Computed values

Q: What does B3LYP give for Zr2Co (I4/mcm, no. 140)?
A: The formation energy is -0.18 eV/atom.
In the lab, Zr2Co (I4/mcm) shows a formation enthalpy of -79.19 kJ/mol (298 K, direct synthesis calorimetry).

Task: estimate the r2SCAN result for Cs2CuNbSe4 (Fddd, no. 70).
Answer: formation energy -1.17 eV/atom